r2SCAN predicts that the Zr-Mn-Sn compound ZrMn6Sn6 (space group #191) has a bulk modulus of 69 GPa.
r2SCAN predicts that Mn5Ge (space group Cmmm) (no spin) has a formation energy of 0.5 eV per atom.
r2SCAN predicts that Zn2OS (space group #122) has a density of 4.88 g/cm³, an energy above competing phases of 65 meV/atom and a cohesive energy of 3.43 eV/atom.
LDA gives Al4SiC4 (space group #62) (compare: mixture) a volume in LDA of 10.93 Å³ per atom and a formation energy in LDA of -0.144 eV per atom. Experimentally, Al4SiC4 (P63mc) has a volume of 11.20 Å³/atom (298 K, diffraction).
r2SCAN predicts that TiB (titanium boride) (space group #62) has a net magnetic moment of 0.0 μB per atom.
r2SCAN predicts that the (110) face of Nb3GaSi (niobium gallium silicide) (space group #65) has a work function of 4.0 eV.
revTPSS gives ZrTa2C3 (space group P-3m1) a net magnetic moment of 0.0 μB per atom.
r2SCAN gives Sr2EuBiO6 (strontium europium bismuth oxide) (space group #14) a largest atomic moment of 5.92 μB, a magnetisation of 0.46 T and a lead of parallel spins over the best other order of 2 meV per magnetic atom.
r2SCAN gives Cu2MgO2 (copper magnesium oxide) (space group #141) a volume of 11 Å³ per atom.
evGW0 from r2SCAN gives α-GaPO4 (space group #152) a least direct gap by evGW0 of 8.85 eV. When it is measured, the band gap is 7.1 eV.
r2SCAN+rVV10 gives PbSe3 (lead selenide) (space group #11) a bulk modulus of 20 GPa.
derived from G₀W₀@HSE06 predicts that CdAlSbTe (space group R3m) has a widening of HSE06's gap by G0W0 of 0.32 eV.
r2SCAN gives LiCaLaH6 (lithium calcium lanthanum hydride) (space group #143) a bulk modulus of 32 GPa.
r2SCAN gives ordered In0.5Al0.5BO3 (space group #148) a shear modulus of 107 GPa and a Young's modulus of 272 GPa.
r2SCAN predicts that Au3PSe4 (space group #31) has a mass that the first step takes up as O2 of 2.8 %.
r2SCAN+rVV10 predicts that the (11-20) surface of CuScS2 (space group P3m1) has a surface energy of 0.9 J/m².